crystal & symmetry & system & theory & remark & electron affinity [eV] & observed \\
\hline
Ba2SmOsO6 & Fm-3m & (100) surface, ending in SmOsO4 over O, from the bulk band edges & r2SCAN & 4f levels left out & 2.91 & - \\
tetragonal AgCuGa$_{2}$Se$_{4}$ & I-4 & (102) facet, top layer Se, then AgCuGa$_{2}$Se$_{2}$, from the bulk band edges & r2SCAN & - & 4.68 & - \\
tetragonal SrCaO$_{2}$ & I4$_{1}$/amd & (001) facet, top layer O, then SrCa, from the bulk band edges & r2SCAN & - & 0.09 & - \\
rock-salt SrSe & - & (110) facet, top layer SrSe, then SrSe, from the bulk band edges & HSE06 & - & 2.03 & SrSe (Fm-3m): electron affinity = 1.77 eV (temperature dependence of conductivity and thermionic emission) \\
orthorhombic Ti$_{3}$O$_{3}$N$_{2}$ & Cmcm & (010) facet, top layer 2 O, then 2 Ti, from the bulk band edges & r2SCAN & - & 4.83 & - \\
triclinic C$_{3}$H$_{9}$AsN$_{6}$O$_{4}$ & P-1 & (1-11) facet, top layer H, then O, from the bulk band edges & r2SCAN+rVV10 & - & 2.05 & - \\
monoclinic Sn$_{3}$O$_{4}$ & P2$_{1}$/c & (100) facet, top layer Sn, then O, O, Sn and O, from the bulk band edges & HSE06 & - & 2.96 & - \\
NdSeF & P4/nmm & (101) surface, ending in Nd over F, from the bulk band edges & HSE06 & 4f levels left out & 3.45 & - \\
orthorhombic Ba$_{3}$(CO$_{3}$)Cl$_{4}$ & Pnma & (010) facet, top layer Cl, then Ba and O, from the bulk band edges & HSE06 & - & 0.06 & - \\
triclinic C$_{30}$H$_{28}$Co$_{2}$N$_{6}$O$_{10}$ & P-1 & (10-1) facet, top layer H (out of C$_{3}$H$_{3}$), then O (out of CNO), a half layer of H, H, O, H (out of CH), N (out of CNO), O (out of C$_{2}$O), CoH (out of CoHN$_{2}$), CH (out of C$_{3}$H$_{3}$), C$_{2}$O (out of C$_{2}$H$_{3}$O), 2 C, CH (out of CH$_{2}$) and C, from the bulk band edges & r2SCAN+rVV10 & - & 2.53 & - \\
monoclinic Sr$_{2}$V$_{2}$O$_{7}$ & C2/m & (11-1) facet, top layer 2 O, then V, from the bulk band edges & HSE06 & - & 3.22 & - \\
monoclinic Na$_{2}$CrO$_{4}$·4H$_{2}$O & P2$_{1}$/c & (011) facet, top layer H, then H and Na$_{2}$O$_{3}$, from the bulk band edges & HSE06 & - & 3.04 & - \\
alpha-CsCl & Pm-3m & (211) surface, ending in CsCl over CsCl, from the bulk band edges & HSE06 & - & -0.04 & - \\
Cd2Ge2AsP3 & C2 & (11-1) surface, ending in CdP over Ge, from the bulk band edges & HSE06 & - & 4.04 & - \\
monoclinic Ba$_{2}$Cu$_{2}$Cd$_{2}$S$_{5}$ & C2/m & (001) facet, top layer a half layer of S, then S and Ba, from the bulk band edges & r2SCAN & - & 3.99 & - \\
orthorhombic MgZn$_{2}$O$_{3}$ & Imm2 & (100) facet, top layer MgZn$_{2}$O$_{3}$, then MgZn$_{2}$O$_{3}$, from the bulk band edges & r2SCAN & - & 3.93 & - \\
monoclinic SrCo$_{4}$O$_{8}$ & C2/m & (100) facet, top layer 2 O, then 2 Co, from the bulk band edges & r2SCAN+U & - & 5.58 & - \\
Ag3Cu3P2S8 & P1 & (010) surface, ending in 2 S over AgCu, from the bulk band edges & HSE06 & - & 3.53 & - \\
HgCdSeS & R3m & (11-20) surface, ending in HgCdSeS over HgCdSeS, from the bulk band edges & HSE06 & - & 5.15 & - \\
orthorhombic Ba$_{4}$MgSi$_{2}$N$_{6}$ & Fddd & (001) facet, top layer Ba, then Ba and 2 N, from the bulk band edges & HSE06 & The ionisation energy lies outside the usual range, so it may be wrong & -1.02 & - \\
Ca3PI3 & I4132 & (310) surface, ending in half a plane of Ca2P2I2 over Ca, from the bulk band edges & HSE06 & - & 2.42 & - \\
monoclinic WO$_{3}$ & P2$_{1}$/c & (10-2) facet, top layer W, then O, from the bulk band edges & HSE06 & - & 6.52 & WO3 (P21/c): electron affinity = 6.4 eV \\
SrS3 & Aea2 & (100) surface, ending in S over SrS, from the bulk band edges & r2SCAN+rVV10 & - & 3.24 & - \\
RbEr2Cu3S5 & Cmcm & (010) surface, ending in RbS2 over 2 Cu, from the bulk band edges & HSE06 & 4f levels left out & 2.43 & - \\